SevenNet-l3i5+D3(BJ) (machine-learned potential) predicts that Al2 La1 O6 Sc1 (space group P-3m1, No. 164) has a VRH shear modulus G of 64.12 GPa, a VRH Young's modulus of 170.1 GPa, an elastic stiffness constant C11 of 202.8 GPa, an elastic stiffness constant C12 of 114.8 GPa, an elastic stiffness constant C13 of 149.3 GPa and an elastic stiffness constant C33 of 277.8 GPa.

LDA gives TaNbAs2 (space group Imm2) a VRH shear modulus G of 100.6 GPa, a VRH Young's modulus of 256.8 GPa, a Poisson's ratio (Hill) of 0.277, an isotropic aggregate VP of 5.601 km/s, a S-wave velocity of the polycrystalline material of 3.112 km/s and a θD from elastic constants of 401.8 K.

MACE-MPA-0 (machine-learned potential) gives silver aluminium telluride (AgAlTe2) (space group Amm2, No. 38) a VRH shear modulus G of 8.76 GPa, a VRH Young's modulus of 24.13 GPa, a Poisson's ratio (Hill) of 0.377, an isotropic aggregate VP of 2.970 km/s, a S-wave velocity of the polycrystalline material of 1.319 km/s and a θD from elastic constants of 139.4 K.

PET-OMAD-S (machine-learned potential) gives SrMoCO2 (space group P4/mmm) a VRH shear modulus G of 104.4 GPa, a VRH Young's modulus of 264.4 GPa, an elastic stiffness constant C11 of 360.8 GPa, an elastic stiffness constant C12 of 120.0 GPa, an elastic stiffness constant C13 of 90.63 GPa and an elastic stiffness constant C33 of 372.6 GPa.

SevenNet-l3i5 (machine-learned potential) gives Hf3 Sn2 (space group P4/mbm, No. 127) a VRH shear modulus G of 32.44 GPa, a VRH Young's modulus of 89.19 GPa, an elastic stiffness constant C11 of 140.4 GPa, an elastic stiffness constant C12 of 116.4 GPa, an elastic stiffness constant C13 of 103.0 GPa and an elastic stiffness constant C33 of 141.2 GPa.

PET-OMat-S (machine-learned potential) gives Cr4ZnGa (space group P4/nmm) (remark: not the ground state) a VRH shear modulus G of 71.21 GPa, a VRH Young's modulus of 163.6 GPa, an elastic stiffness constant C11 of 161.8 GPa, an elastic stiffness constant C12 of 25.98 GPa, an elastic stiffness constant C13 of 43.48 GPa and an elastic stiffness constant C33 of 148.7 GPa.

MACE-MPA-0 (machine-learned potential) predicts that Fe2 Mg1 Mn1 N1 (space group P4/mmm, No. 123) has a VRH shear modulus G of 73.83 GPa, a VRH Young's modulus of 186.7 GPa, an elastic stiffness constant C11 of 255.4 GPa, an elastic stiffness constant C12 of 106.5 GPa, an elastic stiffness constant C13 of 61.64 GPa and an elastic stiffness constant C33 of 228.9 GPa.

SevenNet-l3i5 (machine-learned potential) predicts that Ag2 Pt5 Zr1 (space group I4/mmm, No. 139) has a VRH shear modulus G of 50.24 GPa, a VRH Young's modulus of 137.9 GPa, an elastic stiffness constant C11 of 247.6 GPa, an elastic stiffness constant C12 of 170.7 GPa, an elastic stiffness constant C13 of 145.5 GPa and an elastic stiffness constant C33 of 214.2 GPa.

SevenNet-l3i5 (machine-learned potential) predicts that Cu1 Ir2 Pt1 (space group P4/mmm, No. 123) has a VRH shear modulus G of 82.98 GPa, a VRH Young's modulus of 225.2 GPa, an elastic stiffness constant C11 of 461.2 GPa, an elastic stiffness constant C12 of 161.3 GPa, an elastic stiffness constant C13 of 231.4 GPa and an elastic stiffness constant C33 of 263.3 GPa.

PBEsol predicts that Al2 Fe1 Ir2 Mn1 Ti2 (space group P-4m2, No. 115) has a VRH shear modulus G of 118.2 GPa, a VRH Young's modulus of 302.1 GPa, an elastic stiffness constant C11 of 393.5 GPa, an elastic stiffness constant C12 of 128.4 GPa, an elastic stiffness constant C13 of 157.5 GPa and an elastic stiffness constant C33 of 367.2 GPa.

MACE-MPA-0 (machine-learned potential) predicts that Rh1 Zn7 (space group Fm-3m, No. 225) (with the lattice vectors of RhPd7) has a VRH shear modulus G of 25.60 GPa, a VRH Young's modulus of 68.18 GPa, an elastic stiffness constant C11 of 94.01 GPa, an elastic stiffness constant C12 of 54.07 GPa, an elastic stiffness constant C44 of 30.23 GPa and a Poisson's ratio (Hill) of 0.331.

In experiments on Ni3Ge (Pm-3m), the C11 is 263 GPa (single crystal), the C12 is 143 GPa (single crystal) and the C44 is 103 GPa (single crystal). PET-OMat-S (machine-learned potential) gives L12 Ni3Ge (space group Pm-3m) a VRH shear modulus G of 87.68 GPa, a VRH Young's modulus of 227.9 GPa, an elastic stiffness constant C11 of 275.1 GPa, an elastic stiffness constant C12 of 147.1 GPa, an elastic stiffness constant C44 of 108.3 GPa and a Poisson's ratio (Hill) of 0.300.

WC predicts that Au1 Bi1 Sr1 (space group P63/mmc, No. 194) has a VRH shear modulus G of 24.80 GPa, a VRH Young's modulus of 63.46 GPa, an elastic stiffness constant C11 of 118.1 GPa, an elastic stiffness constant C12 of 62.52 GPa, an elastic stiffness constant C13 of 19.72 GPa and an elastic stiffness constant C33 of 50.86 GPa.

EAM (force field) predicts that Co3AlNi4 (space group P2/m) has a VRH shear modulus G of 58.52 GPa, a VRH Young's modulus of 155.3 GPa, a Poisson's ratio (Hill) of 0.327, an isotropic aggregate VP of 5.374 km/s, a S-wave velocity of the polycrystalline material of 2.724 km/s and a θD from elastic constants of 402.3 K.

PET-MAD-S 1.6 (machine-learned potential) predicts that Ag5 S4 Sb1 (space group C2/m, No. 12) has a VRH shear modulus G of 13.84 GPa, a VRH Young's modulus of 38.81 GPa, a Poisson's ratio (Hill) of 0.402, an isotropic aggregate VP of 3.608 km/s, a S-wave velocity of the polycrystalline material of 1.462 km/s and a θD from elastic constants of 180.8 K.

PET-MAD-S 1.6 (machine-learned potential) predicts that Ca1 Cu2 Se3 Si1 Te1 (space group Amm2, No. 38) (ordering with Cm symmetry, 41% of pairs unlike) has a VRH shear modulus G of 17.83 GPa, a VRH Young's modulus of 48.19 GPa, a highest phonon frequency at q = 0 for the cell used in the calculation of 424.5 1/cm, a relative energy taking the Cm atomic ordering with 54% unlike-species pairs as zero of 7.881 meV atom⁻¹, a Poisson's ratio (Hill) of 0.351 and an isotropic aggregate VP of 4.030 km/s.

MACE-MPA-0 (machine-learned potential) predicts that As2 Ba2 Cu1 Ni1 (space group P-6m2, No. 187) has a VRH shear modulus G of 34.23 GPa, a VRH Young's modulus of 84.19 GPa, an elastic stiffness constant C11 of 106.6 GPa, an elastic stiffness constant C12 of 33.13 GPa, an elastic stiffness constant C13 of 27.33 GPa and an elastic stiffness constant C33 of 83.09 GPa.

SevenNet-0+D3(BJ) (machine-learned potential) gives orthorhombic chromium diiodide (remark: doubtful: it relaxed to a cell whose proportions differ from the given one's by over 8%) a VRH shear modulus G of 12.24 GPa, a VRH Young's modulus of 31.29 GPa and a Poisson's ratio (Hill) of 0.279.

PET-OMAD-S (machine-learned potential) gives Ag2 Ca1 Ga3 (space group P6/mmm, No. 191) a VRH shear modulus G of 32.98 GPa, a VRH Young's modulus of 85.25 GPa, an elastic stiffness constant C11 of 108.4 GPa, an elastic stiffness constant C12 of 41.58 GPa, an elastic stiffness constant C13 of 44.01 GPa and an elastic stiffness constant C33 of 146.7 GPa.

PET-MAD-S 1.6+D3(BJ) (machine-learned potential) gives NaCdInCl6 (space group P312) a VRH shear modulus G of 11.11 GPa, a VRH Young's modulus of 29.30 GPa, an elastic stiffness constant C11 of 50.60 GPa, an elastic stiffness constant C12 of 26.90 GPa, an elastic stiffness constant C13 of 16.43 GPa and an elastic stiffness constant C33 of 32.21 GPa.

EAM (force field) predicts that Co7 W1 (space group Fm-3m, No. 225) has a VRH shear modulus G of 47.55 GPa, a VRH Young's modulus of 130.9 GPa, an elastic stiffness constant C11 of 193.2 GPa, an elastic stiffness constant C12 of 169.2 GPa, an elastic stiffness constant C44 of 107.6 GPa and a Poisson's ratio (Hill) of 0.377.

SevenNet-l3i5 (machine-learned potential) gives Y5As (space group R-3m) a VRH shear modulus G of 17.06 GPa, a VRH Young's modulus of 45.52 GPa, an elastic stiffness constant C11 of 64.46 GPa, an elastic stiffness constant C12 of 35.64 GPa, an elastic stiffness constant C13 of 34.55 GPa and an elastic stiffness constant C33 of 74.62 GPa.

PET-MAD-S 1.6 (machine-learned potential) predicts that Cd2 Pt2 Se1 Te3 (space group I4/mmm, No. 139) has a VRH shear modulus G of 21.63 GPa, a VRH Young's modulus of 59.29 GPa, an elastic stiffness constant C11 of 147.6 GPa, an elastic stiffness constant C12 of 40.29 GPa, an elastic stiffness constant C13 of 37.51 GPa and an elastic stiffness constant C33 of 161.6 GPa.

PET-OMat-S (machine-learned potential) predicts that Ca2 Fe2 N3 Na1 (space group Cc, No. 9) has a VRH shear modulus G of 20.33 GPa, a VRH Young's modulus of 55.12 GPa, a Poisson's ratio (Hill) of 0.355, an isotropic aggregate VP of 4.983 km/s, a S-wave velocity of the polycrystalline material of 2.359 km/s and a θD from elastic constants of 323.4 K.